First-principles data

r2SCAN+rVV10 gives Ag5InCl12 (P-1) a volume of 24 Å³ per atom.
r2SCAN+U+rVV10 predicts that LiCoBr3 (Ama2) has a volume of 28 Å³ per atom.
r2SCAN gives AgBO2 (C2/m) a volume of 12 Å³ per atom.
r2SCAN predicts that Zr6SnSb2 (P-62m) has a volume of 23 Å³ per atom.
r2SCAN gives Ba6AgIn3 (P21/m) a volume of 40 Å³ per atom.
r2SCAN+rVV10 gives Cd2At3Br (Pmm2) a volume of 41 Å³ per atom.
r2SCAN gives YBi2NpO8 (Cmmm) a volume of 16 Å³ per atom.
r2SCAN gives CsRbAt2O6 (Pm) a volume of 19 Å³ per atom.
r2SCAN gives YIr2P (I41/amd) a volume of 17 Å³ per atom.
r2SCAN+U predicts that KLiPuBr6 (P-31c) has a volume of 35 Å³ per atom.
r2SCAN gives Cu2GeF6 (P42/mnm) a volume of 12 Å³ per atom.
r2SCAN predicts that Mg4In3Ga2 (C2/m) has a volume of 22 Å³ per atom.
r2SCAN+rVV10 gives anti-CdCl2-type cesium monoxide a volume of 32 Å³ per atom. Experimentally, it has a volume of 33.10 Å³/atom (diffraction).
r2SCAN+rVV10 predicts that Sr3Ge2As4 (C2/c) has a volume of 28 Å³ per atom. In the lab, Sr3Ge2As4 (P21/c) shows a volume of 27.21 Å³/atom (diffraction).
r2SCAN+rVV10 gives BaI3 (P-1) a volume of 47 Å³ per atom.
r2SCAN gives Ba2Ir3PtSb4 (P-4m2) a volume of 23 Å³ per atom.
r2SCAN+rVV10 gives PdSn2Cl6 (P21/c) a volume of 25 Å³ per atom.
r2SCAN+rVV10 predicts that RbK2TeF (P4/mmm) has a volume of 30 Å³ per atom.
r2SCAN+rVV10 predicts that Rb3K2AuBi2 (R-3m) has a volume of 39 Å³ per atom.
r2SCAN+U+rVV10 predicts that CsAgNiCl6 (P312) has a volume of 30 Å³ per atom.
r2SCAN+U predicts that KFe2Al3Si2O10(OH)2 (P1) has a volume of 11 Å³ per atom.
r2SCAN+rVV10 gives Th2RuSe (R-3m) a volume of 26 Å³ per atom.
r2SCAN+rVV10 gives Sr2Pd3Sb3 (Immm) a volume of 25 Å³ per atom.
r2SCAN gives NaTlSO4 (P31c) a volume of 17 Å³ per atom.
r2SCAN+rVV10 predicts that CsGdSe4 (P4/nbm) has a volume of 30 Å³ per atom.
r2SCAN predicts that Mg12AuIn3 (P4/mmm) has a volume of 21 Å³ per atom.
r2SCAN gives HfPd6Ga (P4/mmm) a volume of 15 Å³ per atom.
r2SCAN predicts that SnP2 (Pa-3) has a volume of 21 Å³ per atom.
r2SCAN predicts that Zr3Cr2Ga6 (Pmmn) has a volume of 17 Å³ per atom.
r2SCAN+rVV10 predicts that lanthanum yttrium sulfide (LaYS3) (Pnma) has a volume of 25 Å³ per atom.
r2SCAN gives La3Cu2Ga (Cmmm) a volume of 25 Å³ per atom.
r2SCAN+rVV10 gives C30H34O8 (P-1) a volume of 9 Å³ per atom.